Compound  Symmetry  Case  Theory  Remark  Result  experiment
ordered AlSe0.5S0.5  -  nanosheet, biaxial strain ε∥ = +1%  LDA  -  ionization potential 6.05 eV  -
FeIrPtNi  P2/m  -  SevenNet-0 (machine-learned potential)  not the ground state; without LO-TO splitting  highest zone-center phonon 211 cm-1  -
ordered Ge0.75Si0.25  P3m1  -0.5% axial strain in the [0001] direction  PBEsol  without LO-TO splitting  highest zone-center phonon 392 cm-1  -
CuCdS2  P-4m2  at 2 GPa  PBE  -  lattice constant a 3.924 Å; lattice constant c 5.454 Å; density 4.747 g/cm³; mean distance to the nearest neighbour 2.338 Å; shortest distance from Cu to its first shell of neighbours 2.280 Å; longest distance from Cu to its first shell of neighbours 2.280 Å  -
PdSe  Fm-3m  -  PBEsol  -  density of states within about 0.2 eV of the Fermi level 0.566 states/eV per atom; mean Fermi velocity 9.554 10⁵ m/s; energy relative to the P42/m structure 92.36 meV/atom  -
Sr2FeTaO6  P4/mmm  -  SevenNet-l3i5 (machine-learned potential)  -  bulk modulus 151 GPa  -
Ir2Co3AgAl6  P-3m1  -  PBE  -  density of states within about 0.4 eV of the Fermi level 0.447 states/eV per atom  -
AgSrAs  P4_2/mmc  -  HSE06  -  calculated smallest direct gap 1.345 eV  -
wurtzite AlSb  P63mc  -  PBE  without LO-TO splitting  highest zone-center phonon 311 cm-1  AlSb (F-43m): highest zone-centre phonon = 319 cm⁻¹ (infrared reststrahlen reflectivity)
Na2SnWO6  R-3  -  r²SCAN  -  calculated band gap 3.40 eV  -
InB2Sb2As  Imm2  -  RPBE  -  volume 22.4 Å³/atom  -
GdYMnSe4  P2_1  -  PBE+U  -  volume 24.9 Å³/atom  -
InAl2GaS6  R3  -  LDA  -  density 3.967 g/cm³; mean distance to the nearest neighbour 2.384 Å; lattice constant a 6.145 Å; lattice constant c 16.55 Å; mean distance from the S site to its first shell of neighbours 2.430 Å  -
tungsten trioxide  P-42_1m  (001) plane strained biaxially by -2%  PBE  -  calculated band gap 0.60 eV  WO3 (P21/c): band gap = 2.8 eV (n-type)
GeSnTe4  -  sheet  r²SCAN  doubtful  density of states within about 0.2 eV of the Fermi level 0.499 states/eV per atom  -
orthorhombic tridymite (silica)  C222_1  +1.5% axial strain in the [100] direction  HSE06@PBE  -  calculated smallest direct gap 7.322 eV  unstrained SiO2 (P42/mnm): optical gap = 8.75 eV (single crystal, 290 K, optical absorption threshold)
WReS2Se2  P-6m2  +2.25% biaxial strain in the (0001) plane  rev-vdW-DF2  -  calculated band gap 0.00 eV  -
tin selenide  P6_3/mmc  -  rev-vdW-DF2  -  density 5.929 g/cm³; mean distance to the nearest neighbour 3.034 Å; lattice constant a 4.123 Å; lattice constant c 7.522 Å; shortest distance from Sn to another atom 3.034 Å  SnSe (orthorhombic, Pnma): density = 6.179 g/cm³ (300 K)
ordered Ge1.5Si1.5N4  P-6  (0001) plane strained biaxially by +1.2%  PBEsol  -  static dielectric constant 9.2  -
ordered W0.5Mo0.5Te2  -  nanosheet, biaxial strain ε∥ = -2.4%  HSE06@PBE  -  ionization potential 4.81 eV  -
RuNi3Ge3Si  Pm  -  SevenNet-0 (machine-learned potential)  doubtful: it relaxed to a cell whose proportions differ from the given one's by over 8%  lowest optical phonon at the zone centre (negative if imaginary) 83.81 cm⁻¹  -
SnGe3  P-3m1  -0.8% biaxial strain in the (0001) plane  PET-OMat-S (machine-learned potential)  -  volume 26.7 Å³/atom  -
ordered AlP0.5Sb0.5  P3m1  -  HSE03  -  calculated band gap 0.69 eV  -
YIn2GaO6  R3  -  r²SCAN  -  volume 12.2 Å³/atom  -